Formula & Symmetry & Method & Remark & Magnetization M [Bohr magnetons per atom] & measured \\
\hline
UMn2Ge2 & I4/mmm & DFT (r2SCAN) & - & 0.00 & saturation moment per atom = 1.23 μB (single crystal, pulsed-field magnetisation along the easy c axis) \\
Tl4Sb4O13 & F-43m & DFT (r2SCAN) & the magnetic order is undecided & 0.10 & - \\
KMo3S3 & P6_3/m & r2SCAN+rVV10 & - & 0.00 & - \\
Lu2Ni6Zn11 & R32 & DFT (r2SCAN) & - & 0.00 & - \\
Cs2BeTe2 & Ibam & r2SCAN+rVV10 & - & 0.00 & - \\
Bi2AlTe2Br5 & P-1 & r2SCAN+D4 & - & 0.00 & - \\
In7GeIrO8 & F-43m & DFT-PBE & - & 0.00 & - \\
Rb3NaAu4 & I-4m2 & DFT (r2SCAN) & - & 0.00 & - \\
double perovskite La2NiOsO6 & - & DFT-PBE & - & 0.00 & - \\
LaMn2Si2 & I4/mmm & DFT (r2SCAN) & - & 0.00 & saturation moment per atom = 0.616 μB (ThCr2Si2 type, powder, 4.2 K, at 20 kOe, Faraday method) \\
Lu4Nb2O11 & P-1 & DFT-PBE & - & 0.00 & - \\
Cs3PbF5 & Pm & DFT (r2SCAN) & - & 0.00 & - \\
Li2Ag2Sn & R3m & DFT (r2SCAN) & - & 0.00 & - \\
LaCo2Ni2B4 & P-4 & DFT (r2SCAN) & - & 0.00 & - \\
boron thiophosphate & I-4 & r2SCAN+rVV10 & - & 0.00 & - \\
Li4MgCr2H12 & C2/m & DFT (r2SCAN) & - & 0.32 & - \\
FeCo3PtAl3 & R-3m & DFT (r2SCAN) & - & 0.75 & - \\
MnF3 & Pnma & r2SCAN+U & - & 1.00 & - \\
Ag2TeS3 & Cc & r2SCAN+rVV10 & - & 0.00 & - \\
beta1-potassium hexafluorouranate(IV) & - & DFT (r2SCAN) & - & 0.00 & - \\
BaNiCrS3 & Cmcm & DFT (r2SCAN) & - & 0.33 & - \\
NdBi2AuO4 & P4/mmm & DFT (r2SCAN) & 4f moments left out & 0.00 & - \\
NaBaI3 & Cm & DFT (r2SCAN) & - & 0.00 & - \\
LiCoO2 & Cccm & r2SCAN+U & - & 0.00 & - \\